PBE+U predicts that EuTl16Al12 intermetallic (I-43m) has a maximum local spin moment of 6.750 Bohr magnetons.
Measurements on NaMnF4 (P21/c) find an ordered moment of 3.5 μB (for Mn, 4 K, neutron powder diffraction). DFT-PBE gives NaMnF4 (P21/c) a maximum local spin moment of 3.683 Bohr magnetons.
PBE+U predicts that KMnSi2O6 (C2/c) has a maximum local spin moment of 3.920 Bohr magnetons.
In experiments on unstrained Sr2Mn2O5 (Pbam), the ordered moment is 3.44 μB (for Mn, 20 K, neutron powder diffraction). DFT-r2SCAN gives the strontium manganese oxide Sr2Mn2O5 (Pbam) (under biaxial strain of -0.75% in the (010) plane) (remark: not the ground state) a maximum local spin moment of 3.632 Bohr magnetons, an E_strain of 1.343 meV/atom and an average in-plane stress (tensile positive) of -1.942 GPa.